Calculated properties

When tetragonal Cs2N3Br (space group P4/mbm) is calculated with DFT-PBEsol (remark: doubtful), the direction-averaged hole mass mh (harmonic mean) is 3.093 m_e.
As measured, YCuOSe (P4/nmm) has an optical gap of 2.58 eV (tetragonal, powder, direct, diffuse reflection). We ran MS-PBEl on tetragonal YCuOSe (space group P4/nmm) and found that its calculated Eg (direct) is 1.486 eV.
We ran DFT-PBEsol on wurtzite-derived Zn2PN3 (uniaxial strain ∥ [100]: +2%, transverse dimensions constant) and found that its lowest Γ-point phonon frequency excluding acoustic modes (imaginary reported as negative) is 125.8 cm-1, its ⟨ε∞⟩ is 5.499 and its polarization-averaged long-wavelength refractive index is 2.345.
When trigonal Cd2SnS3 (space group P-3m1) is calculated with DFT-PBEsol, the B0 is 75 GPa.
When trigonal CsInW2O8 (space group P-3m1) (-3% isotropic strain within the (10-10) plane) is calculated with DFT-PBEsol, the static dielectric constant is 5.8.
When trigonal HfV2Rh9 (space group P-3m1) is calculated with SevenNet-0 (machine-learned potential), the polycrystalline shear wave velocity is 2.452 km/s and the Debye temperature from elastic constants is 338.4 K.
We ran r2SCAN+rVV10 on ScCu5 (space group P6/mmm) and found that its V/N is 13.6 Å³/atom.
We ran DFT-r2SCAN on rhombohedral Ta2VMo2 (space group R-3m) and found that its lowest Γ-point phonon frequency excluding acoustic modes (imaginary reported as negative) is 153.0 cm-1.
When trigonal BiGaSeO6 (space group P312) (keeping the BiGaTeO6 lattice) is calculated with r2SCAN+D3(BJ), the calculated Eg (direct) is 2.049 eV.
When orthorhombic ZrSc2Pt3Pd3In3 (space group Imm2) is calculated with DFT-r2SCAN (remark: without LO-TO splitting), the maximum zone-center phonon frequency (no LO-TO splitting) is 223 cm-1.
In experiments on MgCl2 (R-3m), the volume is 21.88 Å³/atom (diffraction). When chloromagnesite (MgCl2) is calculated with DFT (LDA), the V/N is 20.9 Å³/atom.
When trigonal CsYSnCl6 (space group P312) is calculated with DFT-r2SCAN, the V/N is 37.9 Å³/atom.
We ran SevenNet-0 (machine-learned potential) on orthorhombic Lu4Pd3PtP4 (space group Fmm2) and found that its formation enthalpy is -1.24 eV per atom.
When Hf2NbV5S12 (space group P1) (+3.6% biaxial strain in the (001) plane) is calculated with DD-r2SCANH+SOC, the calculated band gap is 1.16 eV.
When hexagonal K4Na2PAs (space group P-6m2) (keeping the K4Na2PSb lattice) is calculated with DFT-r2SCAN (remark: without LO-TO splitting), the maximum zone-center phonon frequency (no LO-TO splitting) is 159 cm-1.
When tetragonal MgAuZn2Se4 (space group I-42m) ((001)-plane biaxial strain: +2.4%, cell clamped out of plane) is calculated with BLYP, the calculated band gap is 0.00 eV.